Computed values

Compound	Symmetry	System	Theory	Computed band gap [eV]	lab value
γ-Si3N4	Fd-3m, No. 227	[111] axis strained uniaxially by +4.5%	DD-r²SCANH	4.88	unstrained Si3N4 (Fd-3m): band gap = 5.05 eV
P1 Pt5 Sn1	P4/mmm, No. 123	-	hybrid DFT (HSE06)	0.00	-